Calculated properties

We ran HSE06 on sodium bismuth fluoride in P4/mmm, #123 and found that its net magnetic moment is 0.00 μB/atom. We ran r2SCAN on HgPd₂F₆ in P2₁/m, #11 and found that its formation energy is -1.43 eV/atom. Measurements on BaZrF6 (Cmme) find a volume of 15.02 Å³/atom (293 K, diffraction). We ran PBE on BaZrF6 in Fm-3m and found that its volume is 25.0 Å³/atom. We ran r2SCAN on AgMgScF₆ in Imma, #74 and found that its density is 3.35 g/cm³, its energy above competing phases is 49 meV/atom and its cohesive energy is 4.93 eV/atom. When BaCe₂EuO₆ in Pmc2₁, #26 is calculated with r2SCAN (remark: the magnetic order is undecided), the largest atomic moment is 6.49 μB, the magnetisation is 0.50 T, the size of the spin polarisation at Fermi level is 100 % and the lead of parallel spins over the best other order is 0.0 meV per magnetic atom. We ran r²SCAN+rVV10 on NaH₂P₃O₆F₆ in Pbcn, #60 and found that its volume is 13.3 Å³/atom. We ran r²SCAN+rVV10 on technetium tribromide in Fddd, #70 and found that its formation energy is -0.50 eV/atom. When beta-strontium cyanamide is calculated with HSE06, the computed least direct gap is 5.33 eV, the density is 3.07 g/cm³ and the energy above competing phases is -407 meV/atom. When Mn₇Cl₁₂ in P-3m1, #164 is calculated with r²SCAN+U+rVV10 (remark: the magnetic order is undecided), the largest atomic moment is 4.49 μB and the magnetisation is 0.41 T. When Y₂Hf₅O₁₃ in P-1, #2 is calculated with PBE, the volume is 12.2 Å³/atom. We ran PBE on Be5Ge3Si2N10 in P1 and found that its energy above competing phases is 24 meV/atom. We ran r2SCAN on KCu(CO₃)F in Pmc2₁, #26 and found that its largest atomic moment is 0.65 μB, its magnetisation is 0.00 T and its lead of parallel spins over the best other order is -64 meV per magnetic atom.